Simulation summary

[mBEEF] indium tin antimonide InSnSb2 (space group Cmmm), on the lattice of AuSnSb2 (remark: doubtful): average band velocity magnitude at EF = 9.604 10⁵ m/s
[DFT (PBEsol)] CrB-type NiB: cell volume per atom = 8 A^3/atom [measured: volume 8.02 Å³/atom (diffraction)]